DFT results

* Tl2TeCl6 (Fm-3m), +1% uniaxial strain parallel to [001]: GGA-PBEsol me* 0.43 m0
* Ba2TiSnO6 (P4/mmm), -1.2% uniaxial strain parallel to [001]: SCAN theoretical Eg^dir 3.296 eV
* GeSi4C5 (I-4), on the lattice of SnSi4C5: GGA-PBEsol reciprocal of the direction-averaged inverse hole effective mass 0.449 m0
* Ru3Rh (Pm-3m), +2% biaxial strain in the (110) plane: GGA-PBEsol (remark: without LO-TO splitting) ω_max(Γ) 197 cm^-1
* CdZnSSe (P3m1), uniaxially strained by -2.4% along [0001], zero transverse strain: GGA-PBEsol lowest ω_opt(Γ) (< 0 if imaginary) 38.43 cm^-1
* YHfN2 (P4/mmm): PET-OMat-S (machine-learned potential) (remark: without LO-TO splitting) ω_max(Γ) 534 cm^-1
* Mn3CuAu2Sn2 (Amm2): GGA-PBE maximum distance from Au to its first-shell neighbors 3.101 Å
* Cd2SnZnO4 (Pmm2), -0.5% uniaxial strain parallel to [001]: PBE+D3(BJ) unit-cell parameter a 3.567 Å, unit-cell edge length b 7.451 Å, c lattice constant 4.688 Å, calculated density 6.303 g/cc, average nearest-neighbour interatomic distance 2.068 Å, shortest Cd–neighbor distance in the first coordination shell 2.158 Å
* sodium germanate (Cmc21): GGA-PBEsol atomic volume 13.9 Å3/atom [experiment: volume 13.83 Å³/atom (diffraction)]
* In2Pb (Fm-3m): PET-MAD-S 1.6 (machine-learned potential) (remark: without LO-TO splitting) ω_max(Γ) 90 cm^-1
* KYHf2O6 (Amm2): SCAN me* 1.02 m0
* SnSi5 (I-4m2), uniaxially strained by -3.6% along [100], zero transverse strain: GGA-PBEsol E_strain 14.60 meV/atom, longitudinal stress in uniaxial tension (+) or compression (−) -5.691 GPa
* cubic strontium hafnate: LAK (remark: without LO-TO splitting) ω_max(Γ) 577 cm^-1
* PbSiCSn (P3m1), P = 1 GPa: rev-vdW-DF2 unit-cell parameter a 3.295 Å, c lattice constant 17.55 Å, calculated density 7.365 g/cc, average nearest-neighbour interatomic distance 2.375 Å, shortest Si–neighbor distance in the first coordination shell 1.831 Å, maximum distance from Si to its first-shell neighbors 1.986 Å
* CoNiSi4 (P4/mmm), under biaxial strain of +3% in the (001) plane, other dimensions fixed: GGA-PBEsol mean density of states in a window of roughly ±0.2 eV centred on EF 0.201 states/eV per atom, mean biaxial stress (tension positive) 9.935 GPa
* Ba3CaMn4O12 (P-3m1): rSCAN (remark: not the ground state) theoretical band-gap energy 1.13 eV
* Cu2CdSnO4 (C2/m): PET-MAD-S 1.6 (machine-learned potential) atomic volume 14.0 Å3/atom
* Sn2TiNbO6 (P4/mmm): LDA (remark: doubtful: it includes the strain energy of another functional's geometry) ΔHf -2.38 eV atom⁻¹
* Cu2GaVSe4 (I-4): r²SCAN net spin moment 0.25 μB/atom
* ScTaO4 (P-4m2): SevenNet-l3i5+D3(BJ) (machine-learned potential) atomic volume 10.5 Å3/atom
* Gd5Ni2Al2 (Pbam): PBE+U net spin moment 4.11 μB/atom
* CuRu2P2I2 (F-43m): MACE-MPA-0 (machine-learned potential) atomic volume 22.0 Å3/atom
* CoNi2Si6 (Immm), at 10 GPa: r²SCAN atomic volume 12.1 Å3/atom
* PrSmO3 (P3m1): HSE largest single-site spin moment (m_max) 4.890 μ_B